1. Bi1 Br1 O2 Ra1 (I41/amd, tetragonal): r2SCAN+rVV10 orientation-averaged dn/dp 20.66 10⁻³ per GPa, highest photoelastic stress coefficient 11 per TPa, max. AOFM for longitudinal acoustic waves 32.8 10⁻¹⁵ s³/kg, max. Brillouin FOM (n⁷p²/ρv) 362.6 10⁻⁹ m² s/kg
2. CuFe2GaTe4 (I-42m): r2SCAN+rVV10 maximum eigenvalue of the hole effective-mass tensor 3.12 m_e, splitting between the top two valence bands at the VBM 0.61 eV, minimum CB to CB+1 separation ΔE_min around the CBM 0.75 eV, closest approach in energy of the top valence band to the next lower band around the VBM 0.57 eV
3. Ca1 Ga1 Zn1 (P-6m2, hexagonal), wavelength: 350, thickness: 10: DFT-PBEsol minimum plasma energy over polarizations 4.19 eV, ω_p,mid/ω_p,max (principal values) 0.56, R(350 nm) 48 %, localized surface plasmon resonance quality factor −ε_1/ε_2 at 350 nm 0.11, CIE L* 82, a* 2
4. Li2 Rh1 Si1 (F-43m, cubic): DFT (r2SCAN) net spin moment 0.0 μB/atom
5. I1 O1 Sc1 (R-3m, rhombohedral): r2SCAN+D4 CBM effective mass 1.57 m_e
6. SnGeO3 (R-3): a calculation of effective masses (r2SCAN on HSE06's structure, without spin-orbit coupling) abs(E_v↑ − E_v↓) 0.00 eV
7. As1 Pd1 S1 (Pca21, orthorhombic): DFT (r2SCAN) hyperbolic bandwidth 0.00 eV, chroma 5, CIE L* 73, a* 4, b* component in CIE L*a*b* color space 3, minimum plasma energy over polarizations 2.90 eV
8. Nb1 S2 Sn1 (P63/mmc, hexagonal): DFT (r2SCAN) volume 21 Å³/atom [measured: volume 20.78 Å³/atom (diffraction)]
9. BaCdAsI (P-3m1), temperature: 300, bands: hse06, carriers: electrons, doping: 19: perturbation theory (r2SCAN) ε_inf specified in the AMSET settings 6.8
10. Zn4TeCl6 (F-43m): r2SCAN+rVV10 net spin moment 0.0 μB/atom
11. Ba2Ru2Ge (Immm): DFT-PBEsol volume 24 Å³/atom
12. AgAlTe2 (I-42d): PBE0 theoretical minimum direct band gap 2.72 eV, theoretical E_g^SOC 2.51 eV, mass density 5.26 g/cm3 [measured: band gap 2.35 eV (chalcopyrite), band gap 2.35 eV]
13. In2 Mg1 O8 Pb4 (P-1, triclinic): r2SCAN, of the electrons alone, at long wavelengths refractive index (RI) 2.700, optical birefringence 0.984
14. Cu3 K1 S3 (P-62m, hexagonal): DFT (r2SCAN) E_form -0.5 eV/atom
15. Ag1 Al1 S2 (P-4m2, tetragonal): r2SCAN+rVV10 volume 21 Å³/atom [measured: Ag1 Al1 S2 (P3m1): volume 18.14 Å³/atom (diffraction)]
16. Lu1 Ni2 Si3 (I4/mmm, tetragonal): DFT (r2SCAN) theoretical energy gap 0.0 eV
17. ThCr2Si2-type SrCo2P2 (I4/mmm, tetragonal): DFT (r2SCAN) E_form -0.8 eV/atom
18. Mg5 Sb2 Sn1 (R-3m, rhombohedral): r2SCAN+rVV10 conduction-band density of states effective mass 0.49 m_e, smallest principal value of the conduction-band effective mass tensor 0.20 m_e, electron effective mass in the heaviest direction 0.21 m_e, vertical energy gap from the conduction band edge to the next band up 0.89 eV, density of states effective mass of holes m_dh 1.21 m_e, lowest hole effective mass in any crystal direction 0.51 m_e
19. Be2 N2 Sr1 (I4/mcm, tetragonal): DFT (r2SCAN) CBM effective mass 0.42 m_e
20. Br2 F2 Hg1 Rb2 (I4/mmm, tetragonal): r2SCAN+rVV10 max. Brillouin FOM (n⁷p²/ρv) 170 10⁻⁹ m² s/kg, orientation-averaged dn/dp 21.15 10⁻³ per GPa, highest photoelastic stress coefficient 17.71 per TPa, max. AOFM for longitudinal acoustic waves 22.1 10⁻¹⁵ s³/kg
21. B1 N1 Nb2 (Cmcm, orthorhombic): DFT (r2SCAN) solar-weighted absorptance of a planar surface 44 %, localized surface plasmon resonance quality factor −ε_1/ε_2 at 532 nm 0.00, R(532 nm) 46 %, daylight transmittance at a film thickness of 10 nm 25 %, polarization-dependent reflectance difference (532 nm) 13 points, ω_p,mid/ω_p,max (principal values) 0.86
22. Ca1 O3 Te1 (Pnma, orthorhombic): r2SCAN, averaged at 300 K ⟨m_h*⟩ 1.52 m_e
23. C14 ZrAl2: DFT (r2SCAN) volume 18 Å³/atom
24. Ge2P2S6 (P-1): r2SCAN+rVV10 mass density 2.98 g/cm3, cohesion energy 3.62 eV/atom